Computed values

When tetragonal MgScTa (space group #107) is calculated with HSEsol, the density of states within about 0.2 eV of the Fermi energy is 0.348 states/eV per atom and the Fermi velocity averaged over the Fermi surface is 3.858 10⁵ m/s.
We ran r2SCAN+rVV10 on rhombohedral Ag2WBr6 (space group #148) (ε_biax = +0.75% in the (0001) plane) and found that its calculated energy band gap is 0.0 eV.
We ran PBEsol0 on triclinic In4TeSeS2 (space group #1) and found that its calculated energy band gap is 2.0 eV.
When orthorhombic RbCuCaS2 (space group #67) is calculated with r2SCAN meta-GGA, the volume is 29 Å³ per atom.
We ran DFT (PBEsol) on hexagonal Fe4SnC2Se (space group #187) (in the V4SnC2Se lattice) and found that its magnetic moment is 0.6 μ_B/atom.
When Hf2Zr3N5 (space group I4/mmm) is calculated with r2SCAN meta-GGA, the volume is 12 Å³ per atom.
We ran r2SCAN meta-GGA on rhombohedral Ti8SiC3 (space group #166) (ε_biax = +1.2% in the (10-10) plane) and found that its density of states within about 0.4 eV of the Fermi energy is 0.665 states/eV per atom, its total energy per atom referenced to zero strain is 2.486 meV atom⁻¹ and its average in-plane stress (σ_xx + σ_yy)/2 (tensile > 0) is 2.378 GPa.
When rhombohedral In4Al3N6Sb (space group #160) is calculated with PET-OMAD-S (machine-learned potential), the lowest ω_opt(Γ) (< 0 if imaginary) is 18.07 1/cm.
We ran r2SCAN+D3(BJ) on C2H8N4O3 (space group P21/c) (at 1 GPa) (remark: doubtful) and found that its hole eff. mass (directional harmonic avg.) is 3.485 m_e.
We ran DFT (PBEsol) on MnPd5 (space group Amm2) (-1.5% uniaxial strain along [100]) (remark: doubtful: the result may have an error that comes from the set-up or the analysis) and found that its maximum spin magnetic moment on a single atom is 3.896 μ_B.
We ran MACE-MPA-0 (machine-learned potential) on B20 CrGe (space group P213) and found that its volume is 14 Å³ per atom.
As measured, C16H6Cl2N4 (P21/c) has a volume of 11.69 Å³/atom (296 K, diffraction). We ran r2SCAN+D3(BJ) on monoclinic C16H6Cl2N4 (space group #14) and found that its volume is 11 Å³ per atom.